| compound | symmetry | case | functional | remark | result | observed |
|---|---|---|---|---|---|---|
| KTlZn2P2 | P-3m1, #164 | - | GGA-PBEsol | - | hole effective mass (harmonic mean over directions) 0.189 m_e; isotropic shear modulus μ (Hill approximation) 28.12 GPa; polycrystalline Young's modulus (Hill) 69.75 GPa; C11 121.4 GPa; C12 41.32 GPa | - |
| C5H9NO6S | P-1, #2 | +3% uniaxial strain along [001] | r2SCAN+D4 | - | calculated smallest direct gap 3.655 eV | - |
| GaScO3 | R3m, #160 | on the lattice of GaAlO3 | GGA-PBEsol | - | C11 349.5 GPa; C12 342.3 GPa; C13 259.5 GPa; C33 480.3 GPa; C44 -112.2 GPa | - |
| Cu2HgSiS4 | I-42m, #121 | - | GGA-PBEsol | - | lowest optical-branch frequency at the BZ center (negative for an imaginary mode) 44.25 1/cm | - |
| CoZn3 | I4/mmm, #139 | on the lattice of CoNi3 | PBEsol+DMFT | - | largest lasting magnetic moment of any d shell in the paramagnetic regime 0.131 Bohr magnetons; max. d-shell μ_inst 1.231 Bohr magnetons; m*/m_band 1.283 | - |
| CaCrCl6 | R-3, #148 | - | LDA | - | electronic DOS in a window of about ±0.2 eV centered on the Fermi energy 0.647 states/eV per atom; electron spin polarization in an energy window around E_F 99.96 %; largest single-site spin moment (m_max) 2.058 Bohr magnetons | - |
| Ti2Pd2GaSb | Ama2, #40 | at 10 GPa | HSE06 | - | calculated smallest direct gap 0.962 eV | - |
| Pb2BiNbO6 | C2/m | - | r²SCAN | - | Bi-site bond length averaged over the 6 nearest neighbours 2.362 angstrom | - |
| PdAu6Al | P4/mmm, #123 | - | MACE-MPA-0 (machine-learned potential) | - | mean atomic volume 17.3 A^3/atom | - |
| B2 TiNi | - | - | HSE06 | - | calculated bandgap 0.00 eV | band gap 0 eV (austenite, metallic, no gap) |
| ZrS2 | P-6m2, #187 | - | LDA | - | calculated bandgap 0.00 eV | ZrS2 (1T octahedral layered, P-3m1): band gap 1.68 eV |
| SrHgGeSe4 | Ama2, #40 | at 3 GPa | r²SCAN | - | cell parameter a 10.62 angstrom; b-axis lattice constant 10.51 angstrom; lattice parameter c 6.632 angstrom; mass density 6.073 g/cm³; average distance from each atom to its closest neighbor 2.484 angstrom; minimum distance from Sr to its nearest neighbors 3.111 angstrom | SrHgGeSe4 (Ama2): a = 10.838, b = 10.746, c = 6.638 Å (293 K, X-ray diffraction, on the paper's own axes); SrHgGeSe4 (orthorhombic, Ama2) at ambient pressure: density 5.814 g/cm³ (153 K, calculated from the unit cell) |
| D022 VAl3 | I4/mmm | +1.2% shear strain between [100] and [001] | PET-OMAD-S (machine-learned potential) | - | E(ε) − E(0) 0.546 meV atom⁻¹; shearing stress 1.050 GPa | - |
| Nb2NiPt | Pmm2, #25 | at 2 GPa | HSE03+SOC | - | calculated bandgap 0.00 eV | - |
| NaLiVF6 | P312 | - | PET-OMat-S (machine-learned potential) | - | mean atomic volume 11.9 A^3/atom | - |
| Mn4GaC2As | P-6m2 | at 4.5 GPa | SCAN | - | total magnetic moment per atom 1.07 μB per atom | - |
| CaOsFeP2 | I-4m2, #119 | - | TM | - | enthalpy of formation -0.71 eV atom⁻¹ | - |
| CsCrTe2 | R3m, #160 | +1% biaxial strain in the (0001) plane | AK13 | - | total magnetic moment per atom 0.75 μB per atom | - |
| Ru5Ni4 | I4/mmm, #139 | - | GGA-PBEsol | - | enthalpy of formation 0.12 eV atom⁻¹ | - |
| Zr2SnC MAX phase | P6_3/mmc, #194 | - | AM05 | - | electronic DOS in a window of about ±0.2 eV centered on the Fermi energy 0.403 states/eV per atom | - |
| Be2F3I | Cm | +1.5% uniaxial strain along [010] | PBEsol+D3(BJ) | - | E(ε) − E(0) 1.127 meV atom⁻¹; uniaxial stress σ (positive in tension) 1.545 GPa | - |
| YBa2Ag3O6 | P4/mmm, #123 | at 8 GPa | r2SCAN-L | - | mean atomic volume 15.9 A^3/atom | - |
| FeRuZn6 | Cmcm, #63 | - | r²SCAN | - | electronic DOS in a window of about ±0.4 eV centered on the Fermi energy 0.275 states/eV per atom; largest single-site spin moment (m_max) 2.485 Bohr magnetons | - |
| Sb4SSe5 | C2/m, #12 | - | GGA-PBEsol | - | electronic DOS in a window of about ±0.2 eV centered on the Fermi energy 0.158 states/eV per atom | - |
| 1T-TaS2 | - | - | rev-vdW-DF2 | - | electronic DOS in a window of about ±0.2 eV centered on the Fermi energy 0.503 states/eV per atom; ⟨v_F⟩ 5.234 10⁵ m/s; relative total energy (P-6m2 phase taken as zero) 17.55 meV atom⁻¹ | - |
| Mo2Al2C | P6_3/mmc, #194 | - | LDA | - | electronic DOS in a window of about ±0.2 eV centered on the Fermi energy 0.393 states/eV per atom | - |
| inverse spinel Mg2TiO4 | Imma, #74 | +1.5% biaxial strain in the (001) plane | GGA-PBEsol | - | E(ε) − E(0) 2.868 meV atom⁻¹; avg. in-plane stress (+ = tension) 2.985 GPa | - |
| Pb2Zn2SSe3 | Cm | - | MACE-MPA-0 (machine-learned potential) | - | lowest optical-branch frequency at the BZ center (negative for an imaginary mode) 18.07 1/cm | - |
| CsInMo2O8 | P-3m1 | - | r²SCAN | doubtful | effective mass of electrons 3.11 m_e | - |
| Pd2SnS6 | C2/m, #12 | - | TM | - | median energy of optical transitions 2.265 eV | - |
| MgHgZn2S3Se | Cm | - | HSE06 | - | mean atomic volume 22.9 A^3/atom | - |
| CsNa2TaSe3O | Cm, #8 | at 3 GPa | RS-DDH | - | calculated bandgap 4.13 eV | - |